First-principles data

As measured, AlN (P63mc) has a density of 3.3 g/cm³ (ceramic, AlN > 97%). As measured, AlN (wurtzite, P63mc) has a cohesive energy of 5.8 eV per atom.
Q: What does r2SCAN meta-GGA give for zinc-blende AlN?
A: The density is 3.27 g/cm³, the energy above competing phases is 24 meV/atom and the cohesive energy is 5.81 eV/atom.

Experimentally, BaAs2 (Pc) has a volume of 28.99 Å³/atom (diffraction).
Task: estimate the r²SCAN+rVV10 result for BaAs₂ (Pc).
Answer: volume 29 Å³/atom

Task: estimate the r2SCAN meta-GGA result for β-NaFeO2-type MgSnN₂.
Answer: shear modulus 67 GPa and Young's modulus 171 GPa

Q: What does r2SCAN meta-GGA give for the (001) surface of Fe4Ni15Rh (P4/mmm)?
A: The surface energy is 2.4 J/m2.